DFT results

compound & space group & system & experimental value & theory & remark & cell volume per atom [Å3/atom] \\
\hline
GeBi$_2$Sb$_2$Te$_7$ & P3m1 & -1.5% biaxial strain in the (0001) plane & - & rev-vdW-DF2 & - & 32.0 \\
InGaAl2O6 & Cm & +1.5% biaxial strain in the (010) plane & - & PET-OMat-S (machine-learned potential) & - & 11.4 \\
Pt$_2$NbSe$_4$Te$_2$ & C2/m & - & - & DFT-LDA & - & 22.8 \\
Ta$_2$O$_5$ & I4/mmm & - & Ta2O5 (Pmmm): volume = 12.73 Å³/atom (diffraction) & DFT-LDA & - & 18.2 \\
rock-salt VO & Fm$\bar{3}$m & - & volume = 8.57 Å³/atom (diffraction) & SCAN & not the ground state; doubtful & 9.1 \\
Al$_2$In$_2$N$_3$P & Pmm2 & - & - & DFT-LDA & - & 14.5 \\
B1 FeO & - & -1% biaxial strain in the (001) plane & unstrained FeO (Fm-3m): volume = 10.12 Å³/atom (298 K, diffraction) & DFT (PBEsol) & - & 9.5 \\
CaScFe4 & F-43m & - & - & MACE-MPA-0 (machine-learned potential) & - & 15.4 \\
PbSi$_2$Ge$_3$ & C222 & -3% biaxial strain in the (010) plane & - & PET-OMAD-S (machine-learned potential) & - & 23.4 \\
β-ZnNi & Pm$\bar{3}$m & - & volume = 12.30 Å³/atom (diffraction) & DFT-LDA & - & 11.1 \\
ZrSiO$_4$ & C2 & - & ZrSiO4 (I41/amd): volume = 10.93 Å³/atom (diffraction) & DFT (PBE) & - & 20.5 \\
AlBN$_2$ & P$\bar{6}$m2 & at 2 GPa & - & r2SCAN+D3(BJ) & - & 11.5 \\